| formula | method | volume at 300 K with vibrations by HSE06 [Å³ per atom] | expt. |
|---|---|---|---|
| zinc-blende MnS | hybrid HSE06, at 300 K with vibrations | 22.26 | volume = 21.95 Å³/atom (diffraction) |